First-principles data

Sr2BaO3 (space group P-3m1), (10-10) facet, slab thickness = 6.4 Å
functional: PBEsol
theoretical band gap: 0.36 eV

Sc2Sr2CAs2 (space group P-6m2), neutral carbon vacancy (V_C), 28-atom simulation cell, with respect to the elemental phases
functional: r2SCAN
formation energy: 0.10 eV

ordered InAs0.75P0.25 (space group P-43m), neutral oxygen interstitial defect (O_i), 32-atom supercell
functional: PBE
largest shift of a host atom: 0.599 Å

ordered Ge0.125Si0.875 (space group P1), neutral antisite germanium on the silicon sublattice (Ge_Si) (site 3 of 7), 32-atom supercell
functional: PBEsol
mean outward shift of the defect site's first shell of neighbours: 0.035 Å
largest shift of a host atom: 0.036 Å

SnSSe (space group P3m1), ultrathin sheet, 1L
functional: PBE+D3(BJ)
mean distance to the nearest neighbour: 2.638 Å
height between the outermost atoms: 3.083 Å
lattice constant a: 3.739 Å

Fe2PBr (space group P4mm), ultrathin sheet, 3-layer
functional: rev-vdW-DF2
mean distance to the nearest neighbour: 2.346 Å
height between the outermost atoms: 14.96 Å
mean spacing of the layers: 5.808 Å

In4AgNiCo5Pd (space group Pmm2)
functional: PBE
formation energy: 0.18 eV per atom

cubic SnBaO3
functional: PBE+D3(BJ)
shear modulus (Hill average): 92.05 GPa
elastic constant C44: 95.39 GPa
transverse speed of sound in a polycrystal: 3.666 km/s
elastic Debye temperature: 491.2 K
experimental value: shear modulus 99.9 GPa (cubic, ceramic), transverse speed of sound 3.814 km/s (polycrystal, 95% dense, ultrasonic pulse-echo), Debye temperature 497 K (single crystal, calorimetric, flux-grown, undoped)

L10 NiFe (space group P4/mmm), neutral O interstitial, 32-atom cell
functional: r2SCAN
density of states within about 0.4 eV of the Fermi level: 0.604 states/eV per atom
spin polarisation near the Fermi level: -57.08 %
net spin moment of the cell: 57.28 μB
largest spin moment on one atom: 2.961 μB

LiOH (space group P4/nmm), ultrathin sheet, 2-layer
functional: PBE+D3(BJ)
theoretical smallest direct gap: 3.911 eV

SnPd2Li (space group Fm-3m), gold on the palladium site (Au_Pd), site fraction 1/16
functional: LDA
density of states within about 0.4 eV of the Fermi level: 0.403 states/eV per atom

ordered W0.5Mo0.5O3 (space group P4cc), vanadium on the molybdenum site, site fraction 1/4
functional: PBEsol
remark: doubtful: the cells may differ in a second way, such as a distortion that only some of them made, so their differences needn't come from the stated change
lattice constant a: 5.251 Å
change in volume per atom: 2.014 %